{"formula": "V6Ge2Si", "sg": "P-62m", "xc": "r2SCAN meta-GGA", "average volume per atom [Å^3/atom]": 14.0}
{"formula": "BaCoO3", "sg": "R-3m", "xc": "r2SCAN meta-GGA", "total magnetic moment per atom [μB/atom]": 0.20}
{"formula": "Cu2MnO4", "sg": "Cmmm", "xc": "r2SCAN meta-GGA", "mass density [g/cc]": 5.68, "energy relative to competing phases [meV per atom]": 95, "cohesive energy per atom [eV per atom]": 4.40, "total DOS at the Fermi energy [per eV per atom]": 0.22}
{"formula": "Al2AsTe", "sg": "R-3m, #166", "xc": "r2SCAN meta-GGA", "average volume per atom [Å^3/atom]": 27.9}
{"formula": "Lu3PS3", "sg": "Pm-3m", "xc": "r2SCAN meta-GGA", "rigidity modulus [GPa]": 62, "E-modulus [GPa]": 151}
{"formula": "I6K2Ni", "sg": "P4/mnc, #128", "xc": "r²SCAN+rVV10", "mass density [g/cc]": 4.65, "cohesive energy per atom [eV per atom]": 2.48}
{"formula": "RbLiSi2O5", "sg": "P21/c", "xc": "r2SCAN meta-GGA", "average volume per atom [Å^3/atom]": 13.6}
{"formula": "CrCl3", "sg": "P63/mcm", "expt.": "CrCl3 (monoclinic layered, C2/m): optical gap 3.1 eV (optical transmission)", "xc": "HSE06 hybrid DFT", "calculated bandgap energy [eV]": 4.00}
{"formula": "KLi2S4V", "sg": "I-42m, #121", "xc": "HSE06 hybrid DFT", "calculated Eg (direct) [eV]": 2.30}
{"formula": "HLi", "sg": "P42/mnm, #136", "expt.": "HLi (Fm-3m): bulk modulus 31.4 GPa (polycrystal, 298 K, 7Li isotope, adiabatic, ultrasound)", "xc": "DFT (PBE)", "B0 [GPa]": 26}
{"formula": "F8IrTl", "sg": "P-1, #2", "xc": "r2SCAN meta-GGA", "average volume per atom [Å^3/atom]": 14.6}
{"formula": "F5Li2Ni", "sg": "Immm, #71", "xc": "r²SCAN+U", "total magnetic moment per atom [μB/atom]": 0.00}
{"formula": "orthorhombic ClNaO4", "expt.": "formation enthalpy -383.3 kJ/mol (298.15 K, evaluated thermochemical table)", "xc": "DFT (PBE)", "enthalpy of formation [eV per atom]": -0.55}
{"formula": "CoK2Se2", "sg": "Ibam, #72", "xc": "r2SCAN meta-GGA", "largest local moment [μB]": 2.30, "magnetic polarization J [T]": 0.00, "energetic preference for ferromagnetism over the lowest-lying alternative ordering [meV per magnetic atom]": -104}
{"formula": "příbramite (CuSbSe2)", "expt.": "formation enthalpy -98.49 kJ/mol (powder, 298 K, EMF)", "xc": "HSEsol", "enthalpy of formation [eV per atom]": -0.21}
{"formula": "double perovskite Ba2YSbO6", "sg": "Fm-3m", "xc": "r2SCAN meta-GGA", "rigidity modulus [GPa]": 86, "E-modulus [GPa]": 216}
{"formula": "B2 AlPt", "sg": "Pm-3m, #221", "expt.": "AlPt (P213): density 12.8 g/cm³ (X-ray)", "xc": "r2SCAN meta-GGA", "mass density [g/cc]": 12.79, "energy relative to competing phases [meV per atom]": 126, "cohesive energy per atom [eV per atom]": 5.62, "total DOS at the Fermi energy [per eV per atom]": 0.31}
{"formula": "Sr5CaSn3", "sg": "P3m1", "xc": "r2SCAN meta-GGA", "mass density [g/cc]": 3.70, "energy relative to competing phases [meV per atom]": 39, "cohesive energy per atom [eV per atom]": 3.05}
{"formula": "KMn4Sb3", "sg": "P4/mmm, #123", "xc": "r2SCAN meta-GGA", "average volume per atom [Å^3/atom]": 26.8}
{"formula": "ordered Ba0.5Sr0.5RuO3", "sg": "I4/mmm, #139", "xc": "r2SCAN meta-GGA", "mass density [g/cc]": 6.91, "energy relative to competing phases [meV per atom]": 30, "cohesive energy per atom [eV per atom]": 5.36, "total DOS at the Fermi energy [per eV per atom]": 0.24}
{"formula": "FeMn2O6W", "sg": "P1, #1", "xc": "spin-polarised G0W0 from HSE06", "HSE06+G0W0 offset of the lowest empty d level above the conduction band minimum [eV]": 0.00}
{"formula": "Y3ZrIn4", "sg": "Im-3m", "xc": "DFT (PBE)", "mass density [g/cc]": 6.63, "cohesive energy per atom [eV per atom]": 3.89, "total DOS at the Fermi energy [per eV per atom]": 0.78}
{"formula": "ScBeGe", "sg": "P63/mmc", "xc": "DFT (PBE)", "enthalpy of formation [eV per atom]": -0.59}
{"formula": "Nb9Se", "sg": "C2/m, #12", "xc": "r²SCAN+rVV10", "enthalpy of formation [eV per atom]": -0.15}
{"formula": "Al2GaNb", "sg": "I-4m2, #119", "xc": "r2SCAN meta-GGA", "total magnetic moment per atom [μB/atom]": 0.00}
{"formula": "AuAc3O6", "sg": "P2/m", "xc": "r2SCAN meta-GGA", "mass density [g/cc]": 9.51, "energy relative to competing phases [meV per atom]": -30, "cohesive energy per atom [eV per atom]": 5.98}
{"formula": "Co5Na2O10", "sg": "P1, #1", "xc": "r²SCAN+U", "mass density [g/cc]": 4.36, "energy relative to competing phases [meV per atom]": 31}
{"formula": "Cl3CrSV", "sg": "C2/c, #15", "xc": "r²SCAN+U+rVV10", "average volume per atom [Å^3/atom]": 19.4}
{"formula": "CeCoSi2", "sg": "Cmcm, #63", "xc": "r2SCAN meta-GGA", "remark": "the magnetic order is undecided", "largest local moment [μB]": 0.35, "magnetic polarization J [T]": 0.00, "magnitude of the spin polarisation P at the Fermi energy [%]": 0.0, "energetic preference for ferromagnetism over the lowest-lying alternative ordering [meV per magnetic atom]": -2}
{"formula": "Ni3O8Zn4", "sg": "I4/mmm, #139", "xc": "r²SCAN+U", "mass density [g/cc]": 6.31, "energy relative to competing phases [meV per atom]": 61}
{"formula": "Tl3TaO4", "sg": "Pmn21", "xc": "HSE06 hybrid DFT", "enthalpy of formation [eV per atom]": -1.62}
{"formula": "ordered CaTe0.25Se0.25S0.5", "sg": "R-3m, #166", "xc": "r2SCAN meta-GGA", "mass density [g/cc]": 3.44, "energy relative to competing phases [meV per atom]": 35, "cohesive energy per atom [eV per atom]": 4.64}